Simulation summary

monoclinic SrLa3P4 [P2/c, monoclinic] was studied in r2SCAN+rVV10, where its volume equals 28.0 Å³ per atom.
Within r2SCAN, Zr5Ru6Sb [Immm] is found to have a volume of 17.1 Å³ per atom.
Sr(BF4)2 [C2/m] was studied in r2SCAN, where its volume equals 11.8 Å³ per atom. Measurements on Sr(BF4)2 (Pbca) find a volume of 14.03 Å³/atom (296 K, diffraction).
cubic RuPd7 [Fm-3m, cubic] was studied in r2SCAN, where its volume equals 14.9 Å³ per atom.
monoclinic Y2CuSi2 [C2/m, monoclinic] was studied in r2SCAN, where its volume equals 19.4 Å³ per atom.
orthorhombic LaAg6Sn6 [Immm, orthorhombic] was studied in r2SCAN, where its volume equals 22.4 Å³ per atom.
orthorhombic CsNaSi2O5 [Pna2_1, orthorhombic] was studied in r2SCAN, where its volume equals 15.7 Å³ per atom. Experiment gives CsNaSi2O5 (Pna21) a volume of 15.50 Å³/atom (diffraction).
Within r2SCAN+U, triclinic NiP2O7 [P-1, triclinic] is found to have a volume of 11.2 Å³ per atom.
monoclinic C14H20N4S [P2_1, monoclinic] was studied in r2SCAN+rVV10, where its volume equals 8.8 Å³ per atom.
monoclinic Tl2Ac2NpS6 [C2/m, monoclinic] was studied in r2SCAN+rVV10, where its volume equals 31.5 Å³ per atom.
Within r2SCAN, tetragonal LaCu4In8 [I4/mmm, tetragonal] is found to have a volume of 20.3 Å³ per atom.
K4NaCl5 [R-3m] was studied in r2SCAN+rVV10, where its volume equals 28.4 Å³ per atom.
C3H8Cl5N2NaO2Os [P-1] was studied in r2SCAN+rVV10, where its volume equals 13.2 Å³ per atom. Measurements on it find a volume of 13.57 Å³/atom (100 K, diffraction).
Within r2SCAN, orthorhombic GdTa3O9 [Pnma, orthorhombic] is found to have a volume of 11.8 Å³ per atom.
Within r2SCAN, trigonal LaMgPd2Ge2 [P-3m1, trigonal] is found to have a volume of 19.5 Å³ per atom.
CsInThCl6 [P-31c] was studied in r2SCAN+rVV10, where its volume equals 38.3 Å³ per atom.
InPuF6 [Fm-3m] was studied in r2SCAN, where its volume equals 20.8 Å³ per atom.
trigonal NaMnCrCl6 [P-31c, trigonal] was studied in r2SCAN+U, where its volume equals 23.4 Å³ per atom.
Within r2SCAN+rVV10, rhombohedral Ag4Sn3Se8 [R-3m, rhombohedral] is found to have a volume of 24.5 Å³ per atom.
Within r2SCAN, K7SrY2B15O30 [R32] is found to have a volume of 13.9 Å³ per atom. As measured, K7SrY2B15O30 (R32) has a volume of 13.83 Å³/atom (296 K, diffraction).
orthorhombic HfFeB3 [Cmcm, orthorhombic] was studied in r2SCAN, where its volume equals 9.3 Å³ per atom.
orthorhombic AgPd3O6 [Cmmm, orthorhombic] was studied in r2SCAN, where its volume equals 11.4 Å³ per atom.
Within r2SCAN+rVV10, rhombohedral K3Tl3CaBr8 [R-3m, rhombohedral] is found to have a volume of 37.3 Å³ per atom.
Within r2SCAN, tetragonal UNi2P2 [I4/mmm, tetragonal] is found to have a volume of 14.3 Å³ per atom.
Within r2SCAN, tetragonal Ag4Au5Bi [P4/mmm, tetragonal] is found to have a volume of 18.8 Å³ per atom.
BaCaAuBi [F-43m] was studied in r2SCAN+rVV10, where its volume equals 31.3 Å³ per atom.
monoclinic Cu2MgV2O8 [P2_1/c, monoclinic] was studied in r2SCAN, where its volume equals 11.8 Å³ per atom. When it is measured, the volume is 11.92 Å³/atom (diffraction).
triclinic C9H13NO3 [P-1, triclinic] was studied in r2SCAN+rVV10, where its volume equals 7.7 Å³ per atom.
tetragonal Ca2Ag3InGa4 [P-4m2, tetragonal] was studied in r2SCAN, where its volume equals 21.1 Å³ per atom.
tetragonal La4PtZn3 [P4/mmm, tetragonal] was studied in r2SCAN, where its volume equals 26.0 Å³ per atom.
orthorhombic BaGa2AlSi [Imm2, orthorhombic] was studied in r2SCAN, where its volume equals 22.0 Å³ per atom.
Within r2SCAN, Ti3Al5 [Cmmm] is found to have a volume of 15.9 Å³ per atom.